AuCu3-type UPb3 (Pm-3m): theory against experiment

Volume. Experiment gives 27.49 Å³/atom (diffraction) and 27.36 Å³/atom (diffraction). Calculations give 26.59 Å³/atom with GGA-PBEsol, 28.35 Å³/atom with SevenNet-0 (machine-learned potential) and 28.69 Å³/atom with r²SCAN.

Density. Measurements give 12.93 g/cm³ (L12, X-ray density, X-ray powder diffraction) and 12.98 g/cm³ (AuCu3 type, calculated from X-ray lattice constant). Calculations give 13.42 g/cm³ with GGA-PBEsol.

Lattice constant a. In the lab it is 4.792 Å, 4.783 Å (AuCu3 type), 4.79 Å (AuCu3 type, powder) and 4.791 Å (298 K, X-ray diffraction). Calculations give 4.738 Å with GGA-PBEsol.